Simulation summary

crystal & space group & case & theory & remark & result & measured \\
\hline
LiCaScF$_6$ & No. 143 & - & HSE06 & - & calculated band gap 8.87 eV & - \\
paratellurite (tellurium(IV) oxide) & - & -2% isotropic strain within the (110) plane & HSE06 & - & calculated band gap 4.04 eV & unstrained TeO2 (α, P41212): optical gap = 3.75 eV \\
Nb$_3$Te$_2$ & No. 139 & -2% isotropic strain within the (001) plane & PBEsol+DMFT & - & calculated band gap 0.00 eV & - \\
InGa5P3Sb3 & P3m1 & - & r2SCAN & - & volumetric mass density 5.024 g cm⁻³; avg. NN distance r$_{NN}$ 2.479 Å; lattice parameter a 4.142 Å; unit-cell edge length c 20.50 Å; Ga-site bond length averaged over the 4 nearest neighbours 2.528 Å & - \\
In$_6$GaP$_4$As$_3$ & No. 160 & - & r2SCAN & - & lowest optical-branch frequency at the BZ center (negative for an imaginary mode) 28.91 1/cm & - \\
Na$_3$La$_3$S$_3$Te$_2$Se & No. 8 & - & SevenNet-0 (machine-learned potential) & - & volume 29.6 A^3/atom & - \\
Pb$_2$Mg$_2$STe$_2$Se & No. 38 & - & HSE06 & - & calculated smallest direct gap 1.186 eV; direction-averaged hole mass m$_h$ (harmonic mean) 0.175 m_0 & - \\
Ca$_4$AsTe$_2$Cl & No. 139 & - & PET-MAD-S 1.6 (machine-learned potential) & - & arithmetic mean of the Voigt and Reuss shear moduli 23.44 GPa; Hill Young's modulus E$_H$ 57.79 GPa; c$_{11}$ 89.59 GPa; c$_{12}$ 15.02 GPa; c$_{13}$ 17.68 GPa; c$_{33}$ 52.74 GPa & - \\
ZrTiCo$_2$Cu$_2$In$_2$ & No. 115 & -1.6% isotropic strain within the (110) plane & r2SCAN & - & out-of-plane strain normal to (110) 2.188 % & - \\
CaLaPd2As2 & P-3m1 & - & PBEsol & - & formation energy per atom -1.13 eV per atom & - \\
Ir$_3$Ga$_2$Al & No. 123 & - & PBEsol & - & lowest optical-branch frequency at the BZ center (negative for an imaginary mode) 72.58 1/cm; e-ph resistivity at 300 K (I ∥ ab) 10.58 uOhm cm; phonon-induced electrical resistivity in the c direction at 300 K 10.60 uOhm cm; total EPC strength λ 0.161; average distance an electron travels between collisions at 300 K 27.03 nm & - \\
FeMnNi & No. 107 & with the lattice vectors of FePdNi & mBEEF & - & density of states N(E) averaged over approximately E$_F$ ± 0.2 eV 0.361 states/eV per atom; average Fermi velocity 5.596 10⁵ m/s; electron spin polarization in an energy window around E$_F$ -17.64 %; largest local spin magnetic moment μ$_{spin}$ 3.682 Bohr magnetons & - \\
CdAl$_2$SeTe$_3$ & No. 1 & +3% axial strain in the [010] direction & PBEsol & - & static ε$_r$ 10.6 & - \\
Ti$_3$S & No. 63 & - & HSE06 & - & lowest optical-branch frequency at the BZ center (negative for an imaginary mode) 153.6 1/cm & - \\
barium nickel trioxide & No. 186 & - & HISS+SOC & - & calculated band gap 3.69 eV & - \\
SrMgC$_2$O$_6$ & No. 148 & - & PBEsol & - & c$_{33}$ 92.77 GPa; c$_{44}$ 31.48 GPa; Poisson's ratio (Voigt–Reuss–Hill average) 0.315; polycrystalline longitudinal sound velocity 6.368 km s⁻¹; transverse wave speed c$_T$ in a polycrystalline solid 3.307 km s⁻¹; elastic-constant Debye temperature T$_D$ 489.2 K & - \\
SrAgIn$_2$Sn & No. 107 & - & SevenNet-0 (machine-learned potential) & without LO-TO splitting & highest optical phonon frequency at Γ 146 1/cm & - \\
Ga4CN2O & I-42m & on the lattice of Al4CN2O & mBEEF & - & calculated band gap 2.43 eV & - \\
RbCrTeS & Cm & - & HSE12 & - & magnetization M 0.75 μB per atom & - \\
Sr2Ag & Pnnm & at 2 GPa & AM05 & - & lowest optical-branch frequency at the BZ center (negative for an imaginary mode) 27.37 1/cm & - \\
InNbF6 & Fm-3m & - & PBEsol & - & direction-averaged hole mass m$_h$ (harmonic mean) 1.016 m_0; arithmetic mean of the Voigt and Reuss shear moduli 3.33 GPa; Hill Young's modulus E$_H$ 9.35 GPa; c$_{11}$ 34.32 GPa; c$_{12}$ 6.63 GPa & - \\
GaGe & No. 129 & - & r2SCAN & - & density of states N(E) averaged over approximately E$_F$ ± 0.2 eV 0.419 states/eV per atom & - \\
SnHfS2Se2 & P3m1 & - & rVV10 & - & volume 25.0 A^3/atom & - \\
MgZnO$_2$ & No. 141 & -2.4% axial strain in the [001] direction & WC & - & calculated smallest direct gap 3.235 eV & MgZnO2 (alloy, P63mc): band gap = 4.5 eV (film) \\